Calculated properties

ordered CdS0.4Se0.6 (space group I-4m2)
functional: GGA-PBE
theoretical minimum direct band gap: 0.621 eV

CdO (space group F-43m), -2% biaxial strain in the (110) plane
functional: GGA-PBE
average volume per atom: 16.8 A^3/atom
measured: unstrained CdO (Fm-3m): volume 12.95 Å³/atom (diffraction)

ordered W0.5Mo0.5Se2 (space group Pmmn), ε_[010] = +0.5%, uniaxial
functional: GFN1-xTB (tight binding)
strain energy per atom: 0.110 meV/atom
σ (uniaxial, tension positive): 0.355 GPa

ordered Hg0.5Zn0.5Al3 (space group P4/mmm), (110) in-plane biaxial strain of -1.2%
functional: PET-OMat-S (machine-learned potential)
strain energy per atom: 0.593 meV/atom
average in-plane stress (tensile positive): -0.486 GPa

C54-TiSi2, ε_[001] = -1%, uniaxial
functional: GGA-PBE
D(E) averaged from about 0.2 eV below to about 0.2 eV above EF: 0.364 states/eV per atom
strain energy per atom: 1.779 meV/atom
σ (uniaxial, tension positive): -4.033 GPa

WAs (space group I4_1md)
functional: MACE-MPA-0 (machine-learned potential)
average volume per atom: 16.0 A^3/atom

ordered Hf0.75Ti0.25N (space group Pm-3m)
functional: SCAN
D(E) averaged from about 0.2 eV below to about 0.2 eV above EF: 0.372 states/eV per atom

YBaCuCrO5 (space group P4mm)
functional: GGA-PBEsol
D(E) averaged from about 0.2 eV below to about 0.2 eV above EF: 0.303 states/eV per atom
spin polarization near EF: 79.04 %
max. atomic spin moment ms: 2.473 μ_B

Zn2Hg3CdS6 (space group P3m1)
functional: GGA-PBE
heat of formation: -0.40 eV atom⁻¹

Ge3C (space group P3m1), (0001) in-plane biaxial strain of -1.6%
functional: GGA-PBE
perpendicular strain ε⊥ along the (0001) normal: 0.669 %

ordered Mg0.5Zn0.5Se (space group P3m1), (0001) in-plane biaxial strain of +0.8%
functional: PET-OMAD-S+D3(BJ) (machine-learned potential)
strain energy per atom: 0.885 meV/atom
average in-plane stress (tensile positive): 0.747 GPa

YAgF2I2 (space group R3m)
functional: PBE+D3(BJ)
D_calc: 5.064 g/cm^3
average nearest-neighbour interatomic distance: 2.505 Å
a-axis length: 4.220 Å
average distance from the Ag site to its 6 nearest neighbors: 2.930 Å